Computed values

SrCr2C2 (I4/mmm), -0.5% biaxial strain in the (001) plane / r2SCAN / cell volume per atom 14.5 Å3/atom
monoclinic AuNO2F6 (#10) / SevenNet-0+D3(BJ) (machine-learned potential) / cell volume per atom 14.6 Å3/atom
rhombohedral Na2PbHgCl6 (#146), +1.5% uniaxial strain along [1-100] / PBEsol / cell volume per atom 26.7 Å3/atom
RbBaSrO6I (R3) / r²SCAN+D3(BJ) (remark: doubtful) / cell volume per atom 18.1 Å3/atom
hexagonal Nb2ZnC (#194) / PET-OMat-S (machine-learned potential) / cell volume per atom 14.9 Å3/atom
rhombohedral VPbO2 (#166) / SevenNet-l3i5 (machine-learned potential) / cell volume per atom 15.5 Å3/atom
rhombohedral KTlI2 (#160), +3% uniaxial strain along [11-20] / r2SCAN / cell volume per atom 45.0 Å3/atom
tetragonal W2B (tungsten hemiboride) (#140), +1.5% biaxial strain in the (110) plane / r2SCAN / cell volume per atom 12.5 Å3/atom [expt.: unstrained W2B (I4/mcm): volume = 12.26 Å³/atom (diffraction)]
La2O2BrI (P4mm) / PBEsol+D3(BJ) (remark: doubtful: it relaxed to a cell whose proportions differ from the given one's by over 8%) / cell volume per atom 21.7 Å3/atom
monoclinic HgZn2Se3 (#5) / Stillinger-Weber (force field) / cell volume per atom 22.7 Å3/atom
VRhZn (P4/nmm), -2% biaxial strain in the (001) plane / HSE06 / cell volume per atom 13.3 Å3/atom
monoclinic AuCdAlTe3 (#8) / HISS / cell volume per atom 31.4 Å3/atom
TiVW2N4 (Amm2) / r²SCAN+SOC / cell volume per atom 9.6 Å3/atom
tetragonal Ba2SrAu (#123) / PET-MAD-S 1.6 (machine-learned potential) / cell volume per atom 44.7 Å3/atom
In5P2As3 (Imm2) / PET-OMat-S+D3(BJ) (machine-learned potential) / cell volume per atom 27.3 Å3/atom
tetradymite (Bi2Te2S), -3% uniaxial strain along [11-20] / LDA / cell volume per atom 29.9 Å3/atom [expt.: unstrained Bi2Te2S (R-3m): volume = 32.29 Å³/atom (diffraction)]
trigonal InAl3P3Sb (#156) / r2SCAN / cell volume per atom 23.9 Å3/atom
monoclinic MgSnN2 (magnesium tin nitride) (#8) / r2SCAN / cell volume per atom 14.0 Å3/atom
trigonal Fe2Ga3 (#164) / HSE06 / cell volume per atom 15.4 Å3/atom
BaAuBSe3 (C2/m), at 6 GPa / MACE-MPA-0 (machine-learned potential) / cell volume per atom 23.1 Å3/atom
Ta2Pd3Ag (P4mm) / PBEsol / cell volume per atom 15.8 Å3/atom
monoclinic LuBiO4 (#15) / SevenNet-l3i5 (machine-learned potential) / cell volume per atom 13.0 Å3/atom
NbVN2 (Imm2) / PBEsol / cell volume per atom 9.6 Å3/atom
rhombohedral InAl5N4As2 (#146) / r2SCAN / cell volume per atom 15.8 Å3/atom